* PtBiSe (Pmn21): rSCAN (remark: doubtful: it includes the strain energy of another functional's geometry) heat of formation -0.36 eV per atom
* CaCuAs (P4/nmm): PET-MAD-S 1.6 (machine-learned potential) heat of formation -0.87 eV per atom
* Hf2TiSnTe6S2 (P2/m): SevenNet-l3i5 (machine-learned potential) (remark: doubtful: it includes the strain energy of another functional's geometry) heat of formation -0.76 eV per atom
* Zn4Cu3 (I4/mmm): PET-MAD-S 1.6 (machine-learned potential) heat of formation -0.09 eV per atom
* Fe4Ni5 (I4/m): DFT-PBEsol heat of formation 0.04 eV per atom
* In6NSb5 (Pmmm): PET-OMat-S (machine-learned potential) heat of formation 0.28 eV per atom
* Na3TaSe3Te (Cmc21): DFT-HSE06 heat of formation -1.01 eV per atom
* CsHI2 (I4/mcm): DFT-HSE06 heat of formation -0.94 eV per atom
* YPd2Zn (Pmma): DFT-HSE06 (remark: doubtful: it includes the strain energy of another functional's geometry) heat of formation -0.81 eV per atom
* SrCuSb2 (P4/nmm): DFT-r2SCAN heat of formation -0.59 eV per atom
* BaPb2Sc4O9 (R-3m): AM05 (remark: doubtful: it includes the strain energy of another functional's geometry) heat of formation -2.77 eV per atom
* Co3Pt (I4/mmm): mBEEF (remark: doubtful: it includes the strain energy of another functional's geometry) heat of formation -0.20 eV per atom
* InAl3P3N (Pmm2): PET-MAD-S 1.6 (machine-learned potential) heat of formation -0.61 eV per atom
* KAgCrO4 (I-4): DFT-PBEsol heat of formation -1.55 eV per atom
* Sc3FeSe6 (R-3): DFT-r2SCAN heat of formation -1.45 eV per atom
* Zr5Zn4Al (P4/mmm): PET-MAD-S 1.6 (machine-learned potential) heat of formation -0.37 eV per atom
* BaLuP2O8 (P-3m1): DFT-PBEsol heat of formation -2.73 eV per atom
* WMo3TiC5 (Amm2): DFT-PBEsol heat of formation -0.20 eV per atom
* Hg3HfSe2Br6 (P21/c): PET-MAD-S 1.6 (machine-learned potential) heat of formation -1.03 eV per atom
* NiW (Pm-3m): DFT (LDA) (remark: doubtful: it includes the strain energy of another functional's geometry) heat of formation 0.30 eV per atom
* WRh7 (Fm-3m): DFT-PBEsol heat of formation -0.12 eV per atom
* TiSe2 (R-3m): r2SCAN+rVV10 heat of formation -1.31 eV per atom
* Hf4Co (Ibam): MACE-MPA-0 (machine-learned potential) heat of formation -0.12 eV per atom
* IrCo4 (C2/m): PET-OMat-S (machine-learned potential) heat of formation 0.04 eV per atom
* Ni2Se3 (Cmcm): vdW-DF-cx (remark: doubtful: it includes the strain energy of another functional's geometry) heat of formation -0.05 eV per atom
* HfTiO4 (Pmmn): DFT-r2SCAN heat of formation -3.52 eV per atom; vs expt.: HfTiO4 (orthorhombic alpha-PbO2 type, disordered, Pbcn): formation enthalpy = -2034 kJ/mol, or -3.513 eV/atom (powder, 298 K, oxide-melt solution calorimetry with tabulated oxide enthalpies)
* PtS (F-43m): DFT-r2SCAN heat of formation -0.03 eV per atom; vs expt.: PtS (cooperite (B17), P42/mmc): formation enthalpy = -0.431 eV/atom (298 K)
* CSi5 (C222): MS2 (remark: doubtful: it includes the strain energy of another functional's geometry) heat of formation 0.20 eV per atom
* MoFe2Pt3 (P4/mmm): MACE-MPA-0 (machine-learned potential) heat of formation -0.27 eV per atom
* BaPdSi (P213): PET-OMat-S (machine-learned potential) heat of formation -0.68 eV per atom
* Ta2RhNi8 (C2/m): MACE-MPA-0 (machine-learned potential) heat of formation -0.27 eV per atom
* NaCaSbCl6 (P312): DFT-PBEsol heat of formation -1.62 eV per atom